According to GW (G₀W₀@PBEsol), AlGa<sub>2</sub>PAs<sub>2</sub> in I-4m2 has a theoretical band gap of 1.87 eV.

At the DFT (r2SCAN) level, TaSi<sub>3</sub>C<sub>2</sub>Ge<sub>2</sub> in Pm shows a formation enthalpy of 0.26 eV atom⁻¹.

At the DFT (r2SCAN) level, cubic cesium silver bismuth bromide shows an effective mass of electrons of 0.29 m_0.

At the DFT-LDA level, a freestanding sheet of InBiBr<sub>6</sub> shows a theoretical band gap of 2.82 eV.

At the PBE+D3(BJ) level, GaInSSe in P-6m2 (-1% uniaxial strain along [0001]) shows a strain energy of 0.361 meV per atom and an applied uniaxial stress (σ > 0 for tension) of -0.370 GPa.

As measured, unstrained BN (hexagonal, AA' stacking, P63/mmc) has a highest zone-centre phonon of 1366 cm⁻¹ (Raman spectroscopy). According to rev-vdW-DF2, h-boron nitride (+2.25% shear strain between [11-20] and [1-100]) (remark: without LO-TO splitting) has a maximum zone-center phonon frequency (no LO-TO splitting) of 1360 cm-1.

According to PBE+D3(BJ), MoW<sub>3</sub>Se<sub>8</sub> in Imm2 (+1.6% biaxial strain in the (010) plane, other dimensions held) has a strain energy of 6.950 meV per atom and a mean in-plane normal stress in the tension-positive convention of 3.509 GPa.

Experimentally, YAlO3 (perovskite structure, Pnma) has a longitudinal speed of sound of 8.12 km/s (polycrystal) and a transverse speed of sound of 4.57 km/s (polycrystal). At the DFT (PBEsol) level, cubic perovskite yttrium orthoaluminate shows a second-order elastic constant C<sub>44</sub> of 148.6 GPa, a VRH Poisson's ratio of 0.223, an aggregate compressional wave velocity V<sub>P</sub> of 8.684 km/s, a shear sound speed (polycrystalline) of 5.186 km/s and a θ<sub>D</sub> from elastic constants of 793.4 K.

According to DFT-LDA, ReSSe in P-3m1 (on the lattice of WSSe) has a density of states within about 0.2 eV of the Fermi energy of 0.693 states/eV per atom.

At the MACE-MPA-0 (machine-learned potential) level, CuCo<sub>4</sub>Ru in C2/m shows a K<sub>0</sub> of 192 GPa.

Measurements on InN (P63mc) find a Vickers hardness of 11.2 GPa and a Debye temperature of 674 K (300 K). Measurements on InN (P63mc) find a C44 of 55 GPa (film, grazing-incidence inelastic x-ray scattering). At the DFT (r2SCAN) level, hexagonal indium nitride shows a second-order elastic constant C<sub>44</sub> of 50.71 GPa, a VRH Poisson's ratio of 0.322, a H<sub>V</sub> (empirical estimate) of 8.536 GPa, an aggregate compressional wave velocity V<sub>P</sub> of 5.607 km/s, a shear sound speed (polycrystalline) of 2.875 km/s and a θ<sub>D</sub> from elastic constants of 383.4 K.

Experiment gives K3NaS2O8 (P-3m1) a volume of 14.59 Å³/atom (diffraction). According to SevenNet-0+D3(BJ) (machine-learned potential), K3NaS2O8 in P-3m1 has a mean atomic volume of 14.6 Å^3/atom.